Task: estimate the DFT-PBEsol result for K₂Li₂SnTe₄ in Fmm2.
Answer: lowest Γ-point phonon frequency excluding acoustic modes (imaginary reported as negative) 42.26 cm^-1

Q: What does DFT (r2SCAN) give for ScBiAl₂O₆ in R3?
A: The directionally averaged hole effective mass (harmonic mean) is 1.600 mₑ, the GH is 102.9 GPa, the E_VRH is 257.9 GPa, the frequency of the highest optical mode at Γ in the computed cell is 737.5 cm^-1, the mixing enthalpy with respect to R3c BiAlO₃ and R3c ScAlO₃ is 44.00 meV/atom and the Poisson's ratio from the Hill-averaged bulk and shear moduli is 0.254.

Task: estimate the DFT (r2SCAN) result for BeNaAgSiSe₄ in I4̄ (-2.4% [110] uniaxial strain).
Answer: calculated smallest direct gap 2.204 eV

Task: estimate the MACE-MPA-0 (machine-learned potential) result for Cd2Al2O5 in R3m.
Answer: volume 12.1 Å3/atom

Task: estimate the MS-PBEl result for hexagonal-diamond germanium in P6₃/mmc (+1.6% (0001) biaxial strain).
Answer: ΔE vs. the undeformed cell 8.375 meV/atom and average in-plane stress (tensile positive) 3.454 GPa

Q: What does DFT (r2SCAN) give for Cu₂BiAlOSe₃ in P1?
A: The lowest Γ-point phonon frequency excluding acoustic modes (imaginary reported as negative) is 48.20 cm^-1.

In the lab, unstrained TiSi2 (Fddd) shows a volume of 14.14 Å³/atom (diffraction).
Task: estimate the DFT-PBEsol result for C54 titanium disilicide in Fddd (+1% (010) biaxial strain).
Answer: volume 14.0 Å3/atom

Task: estimate the DFT (r2SCAN) result for Sc₂Cd in Cmcm.
Answer: ρ_calc 4.902 g cm⁻³, mean NN distance 3.020 Å, a 3.501 Å, b-axis length 15.69 Å, lattice parameter c 4.991 Å and average of the 12 shortest interatomic distances from the Cd site 3.187 Å